Computed values

trigonal GST124 was studied in DFT (LDA), where its cell volume per atom equals 29.8 Å³/atom. Within DFT-PBE, MoWO5 in #107 is found to have a calculated density of 4.741 g/cm³, an average nearest-neighbour interatomic distance of 1.882 Å, an a of 5.266 Å, a lattice parameter c of 9.087 Å and a mean distance between the molybdenum site and the 5 closest atoms of 1.904 Å. RuCuAl4 in P21/m (-1.5% uniaxial strain along [001]) was studied in PET-MAD-S 1.6 (machine-learned potential), where its cell volume per atom equals 16.0 Å³/atom. Within DFT-PBEsol, tungsten trioxide in #113 is found to have a cell volume per atom of 13.8 Å³/atom. Measurements on WO3 (P21/c) find a volume of 13.22 Å³/atom (diffraction). Within PBE+D3(BJ), AlOCl in Pmmn is found to have a lowest zone-center optical phonon frequency (negative if imaginary) of 121.3 cm^-1. Within DFT (r2SCAN), ordered Ga0.75Al0.25As in #115 is found to have a formation energy of -0.50 eV atom⁻¹. Within PET-OMat-S (machine-learned potential), ordered Sn0.125Si0.875C in #156 is found to have a cell volume per atom of 11.2 Å³/atom. AgAl in #166 was studied in rSCAN, where its electronic DOS in a window of about ±0.2 eV centered on the Fermi energy equals 0.296 states/eV per atom and its average Fermi velocity equals 10.58 10⁵ m/s. Within DFT-PBE, ZrVN2 in Pmmm (+2.25% shear strain between [001] and [010]) is found to have a net magnetic moment μ of 0.00 Bohr magnetons per atom. Ru2Ge3 in #139 was studied in MACE-MPA-0 (machine-learned potential), where its C11 equals 132.6 GPa, its C12 equals 138.4 GPa, its C13 equals 89.06 GPa, its C33 equals 279.5 GPa and its C44 equals 13.80 GPa. Within DFT-PBEsol, spinel CuV2S4 (pressure: 3 GPa) (remark: doubtful: the run may have ended in a false, metastable or unconverged electronic or spin state) is found to have an a of 9.633 Å, a calculated density of 4.365 g/cm³, an average nearest-neighbour interatomic distance of 2.225 Å, a shortest bond length from V to its first coordination sphere of 2.360 Å, a maximum distance from V to its first-shell neighbors of 2.360 Å and a relative change in volume ΔV/V0 of -3.203 %. Experiment gives CuV2S4 (cubic spinel, Fd-3m) at ambient pressure a = 9.8 Å. Experiment gives CuV2S4 (spinel, Fd-3m) at ambient pressure a density of 4.12 g/cm³ (X-ray density). gallium antimonide in #59 was studied in DFT-PBE, where its calculated density equals 6.567 g/cm³, its average nearest-neighbour interatomic distance equals 2.896 Å, its a equals 5.569 Å, its cell parameter along the b axis equals 5.573 Å, its lattice parameter c equals 3.120 Å and its mean distance between the gallium site and the 8 closest atoms equals 3.134 Å. In experiments on GaSb (F-43m), the density is 5.6137 g/cm³ (single crystal, 298 K). Within DFT (r2SCAN), Y3Sc2InN6 in #156 is found to have a harmonic mean of the directional hole effective masses of 0.446 m₀, a G_VRH of 119.9 GPa, a VRH-averaged elastic modulus E of 295.2 GPa, a C11 of 356.4 GPa and a C12 of 104.7 GPa. AsAl2BN4 in Pm (+0.75% biaxial strain in the (001) plane) was studied in PET-OMat-S (machine-learned potential), where its cell volume per atom equals 9.8 Å³/atom. K4LiInF8 in #12 was studied in PBE+D4, where its electron effective mass m* equals 0.91 m₀. thallium hexafluorosilicate in #225 was studied in DFT (r2SCAN), where its lowest zone-center optical phonon frequency (negative if imaginary) equals 46.45 cm^-1, its one-third of the trace of the high-frequency dielectric tensor equals 2.541, its n∞ (orientational average) equals 1.594 and its Δn (ne − no) equals 0.000. In the lab, it shows a refractive index of 1.546 (powder, at 589 nm, grain immersion in white light). Within PET-OMAD-S+D3(BJ) (machine-learned potential), Mg2ZnCl6 in #12 is found to have a lowest zone-center optical phonon frequency (negative if imaginary) of 68.06 cm^-1. Sb2SeTe2 in #12 (+1.5% (001) biaxial strain, out-of-plane dimension fixed) was studied in DFT-PBEsol, where its total energy per atom referenced to zero strain equals 3.030 meV atom⁻¹ and its half-trace of the in-plane stress tensor (compression negative) equals 1.066 GPa. Within DFT-PBEsol, Ga3As2Sb in #156 (lattice parameters set to In3As2Sb values) (remark: doubtful) is found to have an electronic DOS in a window of about ±0.2 eV centered on the Fermi energy of 0.067 states/eV per atom. GeTi3O8 in #21 was studied in MACE-MPA-0 (machine-learned potential), where its cell volume per atom equals 11.6 Å³/atom. Within DFT-PBEsol, WSnS4 in #74 (-2% equibiaxial strain in (001)) is found to have an a of 6.517 Å, a cell parameter along the b axis of 7.406 Å, a lattice parameter c of 10.80 Å, a calculated density of 5.487 g/cm³, an average nearest-neighbour interatomic distance of 2.423 Å and a shortest bond length from S to its first coordination sphere of 2.367 Å. Within DFT (r2SCAN), Co2GaAl2 in #156 is found to have a calculated band gap of 0.00 eV. ScGe2SbTe5 in #156 (-2.4% equibiaxial strain in (0001)) was studied in rVV10, where its strain component in the direction normal to (0001) equals 1.975 %. Within PBE+U, PbFe2TiO6 in #146 (+1% equibiaxial strain in (0001)) is found to have a maximum site-projected spin moment of 4.117 μB. Y2ScGaN4 in #166 (lattice parameters set to Y2ScInN4 values) was studied in MACE-MPA-0 (machine-learned potential) (remark: without LO-TO splitting), where its highest optical phonon frequency at Γ equals 529 cm^-1. YSc2N3 in P-3m1 (-2.4% biaxial strain in the (0001) plane, other dimensions held) was studied in DFT-PBE (remark: without LO-TO splitting), where its highest optical phonon frequency at Γ equals 639 cm^-1. GeSSe in #164 was studied in r²SCAN+rVV10, where its cell volume per atom equals 21.4 Å³/atom. Within HSE06@PBE, Bi2OSe2 in #129 is found to have a calculated minimum vertical band gap of 0.996 eV. PbTaCSn in #160 was studied in LAK (remark: doubtful: it includes the strain energy of another functional's geometry), where its formation energy equals 0.53 eV atom⁻¹. Within DFT-PBEsol, TlInAsBr in #69 (+2% equibiaxial strain in (100)) is found to have an a of 6.969 Å, a cell parameter along the b axis of 11.04 Å, a lattice parameter c of 11.88 Å, a calculated density of 6.889 g/cm³, an average nearest-neighbour interatomic distance of 2.856 Å and a shortest bond length from As to its first coordination sphere of 2.646 Å. LiLaRu2O6 in #123 was studied in DFT-PBE, where its formation energy equals -1.62 eV atom⁻¹. KYBiTaO6 in #99 was studied in PBE+D3(BJ), where its calculated minimum vertical band gap equals 1.682 eV.